Compound; Symmetry; Case; Theory; Remark; Highest-frequency Γ mode without LO–TO splitting [cm-1]; measured
SrRu2O6; No. 162; -; DFT-r2SCAN; without LO-TO splitting; 669; highest zone-centre phonon 632.5 cm⁻¹ (layered hexagonal, Ru honeycomb, powder, 300 K, polarized Raman)
Nb2Ni; No. 140; under biaxial strain of +0.8% in the (100) plane; DFT-r2SCAN; without LO-TO splitting; 306; -